* rhombohedral Co5Pt2Ni (R3m, No. 160): r2SCAN density of states within about 0.2 eV of the Fermi energy 0.880 states/eV per atom, spin polarization P close to the Fermi level -67.32 %, maximum atom-resolved spin moment 2.034 μB
* Ba5SrTi4O14 (Amm2), at 1.5 GPa: r2SCAN first-shell Ba bond distance (max.) 2.854 angstrom, ΔV/V -1.088 %
* tetragonal TaNbCo2Ag4 (P-4m2, No. 115): AM05 density of states within about 0.2 eV of the Fermi energy 0.977 states/eV per atom
* La2ScInO6 (P21/c), at 6 GPa: r2SCAN mean atomic volume 13.2 Å³ per atom
* rutile SnO2 (P4_2/mnm, No. 136), applied [110]–[001] shear of +1.5%: GW (G0W0@PBEsol) calculated lowest direct bandgap 2.680 eV [expt.: unstrained SnO2 (rutile, P42/mnm): band gap 3.6 eV (single crystal)]
* monoclinic KNaPuCl6 (Cm, No. 8), +3% isotropic strain within the (001) plane: PBEsol+SOC maximum atom-resolved spin moment 3.838 μB, largest orbital moment magnitude on any atom 2.980 μB
* tetragonal CdIn5Zn2 (I4/mmm, No. 139): PBEsol (remark: doubtful) density of states within about 0.2 eV of the Fermi energy 0.451 states/eV per atom
* BaLa2Ir (R-3m), +0.5% biaxial strain in the (0001) plane: TM density of states within about 0.2 eV of the Fermi energy 0.947 states/eV per atom, E(ε) − E(0) 0.312 meV per atom, avg. in-plane stress (+ = tension) 0.296 GPa
* monoclinic C7H5IO2 (P2_1, No. 4): rVV10 mean atomic volume 11.7 Å³ per atom [expt.: volume 11.98 Å³/atom (153 K, diffraction)]
* tetragonal Y2O2Te (I4/mmm, No. 139), +2% isotropic strain within the (110) plane: PBEsol (remark: doubtful) electron effective mass m* 1.84 mₑ
* tetragonal MoRu4Al3 (P4/mmm, No. 123): PBEsol formation enthalpy -0.55 eV per atom
* trigonal Mo3S2Se4 (P3m1, No. 156): rev-vdW-DF2 orientationally averaged effective hole mass (harmonic average) 1.068 mₑ